DFT results

## Au2Si5Sr2Zn [Amm2, no. 38]
HSE12+SOC results
calculated band gap: 0.00 eV

## Si5C [P-6m2], -2% uniaxial strain along [1-100]
HSE06 results
calculated band gap: 0.00 eV

## F5NaORb2Zr [I4mm, no. 107]
sX-LDA results
calculated band gap: 6.80 eV

## As2BaLi4 [R-3m, no. 166]
HSE06 results
calculated band gap: 1.23 eV

## S3SeTaW [P3m1, no. 156]
r2SCAN-L results
calculated band gap: 0.00 eV

## CrGe2VZr2 [Immm, no. 71]
rev-vdW-DF2 results
remark: doubtful
calculated band gap: 0.00 eV

## NbRhCo4 [F-43m]
HSE06 results
calculated band gap: 0.00 eV

## ZrMn2O6 [P-31m]
r2SCAN0 results
remark: not the ground state
calculated band gap: 4.56 eV

## CrCu3Te4 [P-43m]
PBEsol+DMFT results
calculated band gap: 0.00 eV

## BiBr2I4Na2Tl [P1, no. 1]
DD-PBE0 results
calculated band gap: 3.63 eV

## As2CaO6 [P-31m, no. 162]
HSE06 results
calculated band gap: 5.65 eV

## Bi3SbSe2Te4 [R3m, no. 160], +1.5% uniaxial strain along [1-100]
HSE06+D3(BJ) results
calculated band gap: 0.60 eV

## BaNb2O6 [C2/m, no. 12], on the lattice of SrNb2O6
WC results
calculated band gap: 3.34 eV
measured: unstrained BaNb2O6 (C2221): band gap 3.77 eV (powder, diffuse reflectance)

## As4Li6LuY [C2/m, no. 12], +3% biaxial strain in the (100) plane, other dimensions held
PBEsol results
remark: doubtful: the gap is so narrow that the bands may be crossed or inverted
calculated band gap: 0.07 eV

## GaH4InNa2 [Amm2, no. 38], +1.6% uniaxial strain along [001]
HSE06 results
calculated band gap: 1.39 eV

## Sn2GePb5 [R3m]
HISS results
calculated band gap: 0.00 eV

## AgInLa6Zn4 [I4/mmm, no. 139], +1.2% uniaxial strain along [001]
r2SCAN results
calculated band gap: 0.00 eV

## ordered Ta0.5Nb0.5V2 [F-43m, no. 216]
r2SCAN+SOC results
calculated band gap: 0.00 eV

## SeV2 [P4/nmm, no. 129]
SCAN+rVV10 results
calculated band gap: 0.00 eV

## AuLi3Se2 [R-3c, no. 167]
HSE06 results
calculated band gap: 3.15 eV

## RhW [P4/nmm, no. 129], on the lattice of WAg
PBEsol results
calculated band gap: 0.00 eV
measured: unstrained RhW (phase not stated): band gap 0 eV (a metal, no gap)

## Ag2GeSiTe4 [Fmm2, no. 42]
LDA results
calculated band gap: 0.00 eV

## zinc-blende Si0.5Ge0.5 [F-43m, no. 216], +1.5% biaxial strain in the (111) plane, other dimensions held
PBEsol results
calculated band gap: 0.42 eV
measured: Si0.5Ge0.5 (alloy, amorphous): optical gap 1.43 eV (film, hydrogenated a-Si,Ge:H, about 50 at.% Ge, magnetron sputtered, Tauc plot)

## ZnAgAl2 [P4/mmm]
r2SCAN results
calculated band gap: 0.00 eV